Task: estimate the PBEsol result for Ti2Cr (Cmcm).
Answer: minimum optical phonon frequency ω_min at the Γ point (imaginary modes negative) 113.5 cm⁻¹

Task: estimate the HSE03 result for BeCu2SiS4 (I-42m, #121).
Answer: calculated Eg 2.50 eV

Task: estimate the GFN1-xTB (tight binding) result for ordered In0.25Ga0.75As (Pmm2, #25) (+1% equibiaxial strain in (010)).
Answer: E(ε) − E(0) 1.599 meV per atom and mean biaxial stress (tension positive) 1.066 GPa

Task: estimate the HSE06 result for Cd6HfO8 (Fm-3m).
Answer: calculated smallest valence-to-conduction band gap at the same k-point 1.557 eV

Q: What does PET-MAD-S 1.6 (machine-learned potential) give for Co4ZrTaSi4 (Cmmm, #65) (-1.6% equibiaxial strain in (001))?
A: The average volume per atom is 12.7 Å3/atom.

Q: What does Tersoff (force field) give for wurtzite GaN (P63mc) (+1.5% shear strain between [0001] and [1-100])?
A: The E(ε) − E(0) is 0.657 meV per atom and the tangential stress is 1.240 GPa.

Q: What does r²SCAN give for rutile tin dioxide (+3.6% [001]/[110] shear strain) (remark: without LO-TO splitting)?
A: The top zone-centre optical mode is 764 cm⁻¹.
In experiments on unstrained SnO2 (P42/mnm), the highest zone-centre phonon is 781 cm⁻¹ (Raman).

Q: What does r²SCAN give for TeO3 (R-3c) (at 2 GPa) (remark: without LO-TO splitting)?
A: The top zone-centre optical mode is 868 cm⁻¹.

Task: estimate the HSE06 result for Mg3Cd2ZnS6 (P-4m2, #115).
Answer: calculated smallest valence-to-conduction band gap at the same k-point 3.308 eV

Q: What does r²SCAN give for Tl3FBr2 (Immm, #71)?
A: The average volume per atom is 31.2 Å3/atom.

Task: estimate the rev-vdW-DF2 result for MgRh3B (Amm2, #38) (remark: doubtful: it includes the strain energy of another functional's geometry).
Answer: formation energy per atom -0.35 eV per atom

Task: estimate the PBEsol result for NaIrS2 (R-3m, #166).
Answer: hole effective mass mh* harmonically averaged over directions 0.922 mₑ, shear modulus (VRH average) 38.38 GPa, VRH-averaged elastic modulus E 98.38 GPa, second-order elastic constant C11 189.2 GPa and second-order elastic constant C12 62.72 GPa

Task: estimate the B3LYP+SOC result for Li2HgSiS2Se2 (C2, #5).
Answer: minimum optical phonon frequency ω_min at the Γ point (imaginary modes negative) 50.33 cm⁻¹

Q: What does r²SCAN give for Nb2VAu9 (P-3m1)?
A: The minimum optical phonon frequency ω_min at the Γ point (imaginary modes negative) is 40.40 cm⁻¹.

Q: What does PET-MAD-S 1.6+D3(BJ) (machine-learned potential) give for yttrium indium oxide (Pnma, #62) (external pressure of 1.5 GPa)?
A: The average volume per atom is 12.7 Å3/atom.
In experiments on YInO3 (P63cm) at ambient pressure, the volume is 13.86 Å³/atom (diffraction).

Q: What does r²SCAN give for Be2Nb (P6/mmm)?
A: The formation energy per atom is -0.21 eV per atom.
When Be2Nb (Fd-3m) is measured, the formation enthalpy is -14.6 kcal/mol (298 K).

Q: What does PET-MAD-S 1.6 (machine-learned potential) give for Ti6SiAs (Pm-3, #200)?
A: The formation energy per atom is -0.54 eV per atom.

Task: estimate the LDA result for Ti2NbSn (Fm-3m).
Answer: average DOS within approximately ±0.2 eV of the Fermi level 0.739 states/eV per atom and mean Fermi velocity ⟨vF⟩ 3.409 10⁵ m/s

Task: estimate the PBEsol result for Sr2Au (Fm-3m, #225).
Answer: bulk elastic modulus 27 GPa

Task: estimate the TPSS result for ordered Hf0.5Zr0.5Ta0.5Nb2.5S6 (P1, #1) (remark: doubtful).
Answer: hole effective mass mh* harmonically averaged over directions 4.808 mₑ

Task: estimate the r²SCAN+rVV10 result for La2FeCoO6 (R-3) (remark: doubtful).
Answer: electron effective mass m* 1.04 mₑ

Q: What does HSE06 give for AuCoTe2 (P6_3/mmc, #194)?
A: The minimum optical phonon frequency ω_min at the Γ point (imaginary modes negative) is 19.05 cm⁻¹.

Q: What does PBEsol give for NbWAsP (Imm2, #44)?
A: The average DOS within approximately ±0.2 eV of the Fermi level is 0.416 states/eV per atom, the mean Fermi velocity ⟨vF⟩ is 4.712 10⁵ m/s, the shear modulus (VRH average) is 114.3 GPa, the VRH-averaged elastic modulus E is 290.7 GPa, the ħω_p (directional average) is 4.222 eV and the (ρλ)_avg over directions is 14.88 10⁻¹⁶ Ω m².

Task: estimate the r²SCAN result for PdCu (R-3m).
Answer: calculated Eg 0.00 eV
In experiments on PdCu (Pm-3m), the band gap is 0 eV (metallic, no gap).

Q: What does PBEsol give for LaNiZn (P4/nmm, #129) (lattice fixed to that of LaNiAl)?
A: The average nearest-neighbor distance is 2.625 Å and the average distance from the Zn site to its 4 nearest neighbors is 2.519 Å.

Q: What does r²SCAN give for Zr4NiCu (I422, #97) (remark: without LO-TO splitting)?
A: The top zone-centre optical mode is 219 cm⁻¹.

Task: estimate the PBEsol result for Sc8S5O7 (C2, #5).
Answer: electron effective mass m* 0.88 mₑ

Task: estimate the HSEsol result for In2Ga5P7 (R3m, #160).
Answer: electron effective mass m* 0.20 mₑ

Q: What does MS-B86bl give for Sc4As3S (Cmmm, #65) (lattice fixed to that of Sc4As3Se)?
A: The average DOS within approximately ±0.2 eV of the Fermi level is 0.242 states/eV per atom.

Task: estimate the vdW-DF-cx result for Au2Ag8InSb (C2/m, #12) (remark: doubtful).
Answer: average DOS within approximately ±0.4 eV of the Fermi level 0.259 states/eV per atom

Q: What does PBEsol give for CdN6 (C2) (+1.2% uniaxial strain along [100])?
A: The average volume per atom is 14.7 Å3/atom.

Q: What does HSE06 give for Rb2TeSOF4 (Cm, #8) (remark: doubtful: it includes the strain energy of another functional's geometry)?
A: The formation energy per atom is -1.89 eV per atom.